## Pt$_2$CuSn in P4/mmm, no. 123, neutral tin-site vacancy, Sn-rich limit
DFT-r2SCAN results
ΔE$_f$: 1.25 eV

## (103) ZnGaAlS$_4$ surface in I-4, no. 82
DFT-r2SCAN results
E$_{surf}$: 0.71 J/m^2

## Ru$_2$B$_3$ in P6$_3$/mmc, no. 194
DFT-r2SCAN results
mean atomic volume: 9.3 Å^3/atom
observed: volume = 9.36 Å³/atom (diffraction)

## Cu$_2$HgGeTeS$_3$ in Cm, no. 8, iron on the copper site
the study of a defect (r²SCAN, against HSE06's band edges) results
energy of formation of the defect with the Fermi energy at the gap centre, in the growth limit that favours it: 0.37 eV

## Ti$_2$NbO$_6$ in P4$_2$/mnm, no. 136
DFT-r2SCAN results
site magnetic moment (max.): 0.27 μB
magnetisation μ$_{0M}$: 0.12 T
abs((N_↑ − N_↓)/(N_↑ + N_↓)) at E$_F$: 90 %
energy of the lowest non-ferromagnetic order relative to the ferromagnetic state: 12 meV per magnetic atom

## Bi2Sn3Te6 in R-3m
r²SCAN+rVV10 results
ρ$_{calc}$: 7.00 g/cm^3
formation energy ΔE$_{cp}$ relative to the most competing phases: 3 meV per atom
energy of cohesion: 3.05 eV per atom

## lithium hydrogen sulfide in Pcca, no. 54
derived from HSE06, and from the study of self-trapping (r²SCAN+rVV10, with the carrier's self-interaction removed), with any spin-orbit correction results
theoretical separation of the self-trapped hole level from the CBM (any SOC correction included in the gap): 2.85 eV

## Hf$_2$Ge in Pnma, no. 62
DFT-r2SCAN results
modulus of rigidity (G): 63 GPa
modulus of elasticity: 163 GPa